Computed values

- halite (common salt): PBEsol Poisson's ratio (Hill average) 0.254, longitudinal speed of sound in a polycrystal 4.584 km/s, transverse speed of sound in a polycrystal 2.632 km/s, elastic Debye temperature 310.6 K; vs lab value: Poisson's ratio 0.255 (rock salt, 295 K, Hill average of measured single-crystal constants, ultrasonic pulse), longitudinal speed of sound 4.51 km/s (halite), transverse speed of sound 2.7 km/s (298 K), Debye temperature 320 K (from elastic constants)
- zinc-blende cadmium(II) telluride, under 6 GPa pressure: PBEsol Poisson's ratio (Hill average) 0.426, longitudinal speed of sound in a polycrystal 3.562 km/s, transverse speed of sound in a polycrystal 1.279 km/s, elastic Debye temperature 138.2 K; vs lab value: CdTe (F-43m) at ambient pressure: longitudinal speed of sound 3.08 km/s, Debye temperature 158 K (from elastic constants, from measured elastic constants); CdTe (zincblende, F-43m) at ambient pressure: Poisson's ratio 0.41, transverse speed of sound 1.7 km/s (300 K)
- body-centered cubic elemental potassium: PBE Poisson's ratio (Hill average) 0.348; vs lab value: Poisson's ratio 0.35 (bcc, 298 K, annealed)
- ordered Mg0.5Zn0.5O (P-4m2), -2% equibiaxial strain in (100): PBEsol Poisson's ratio (Hill average) 0.373, longitudinal speed of sound in a polycrystal 6.685 km/s, transverse speed of sound in a polycrystal 3.005 km/s, elastic Debye temperature 446.2 K
- purple plague (gold dialuminide) (Fm-3m): PET-OMAD-S (machine-learned potential) Poisson's ratio (Hill average) 0.340, longitudinal speed of sound in a polycrystal 4.414 km/s, transverse speed of sound in a polycrystal 2.171 km/s, elastic Debye temperature 276.7 K; vs lab value: Debye temperature 192 K (from 197Au recoil-free fraction, Mössbauer recoil-free fraction)
- half-Heusler HfPdSn: PBEsol Poisson's ratio (Hill average) 0.299, longitudinal speed of sound in a polycrystal 4.543 km/s, transverse speed of sound in a polycrystal 2.431 km/s, elastic Debye temperature 294.8 K
- B1 potassium bromide: PBEsol Poisson's ratio (Hill average) 0.276, longitudinal speed of sound in a polycrystal 3.065 km/s, transverse speed of sound in a polycrystal 1.704 km/s, elastic Debye temperature 172.3 K; vs lab value: Poisson's ratio 0.3 (rocksalt), longitudinal speed of sound 3.051 km/s (rock salt, single crystal, 300 K, Hill average of single-crystal constants, ultrasonic pulse), transverse speed of sound 1.695 km/s (isotropic speed), Debye temperature 177 K (rock salt)
- Ca3GeP (Pm-3m): PW91 Poisson's ratio (Hill average) 0.240, longitudinal speed of sound in a polycrystal 5.209 km/s, transverse speed of sound in a polycrystal 3.045 km/s, elastic Debye temperature 319.6 K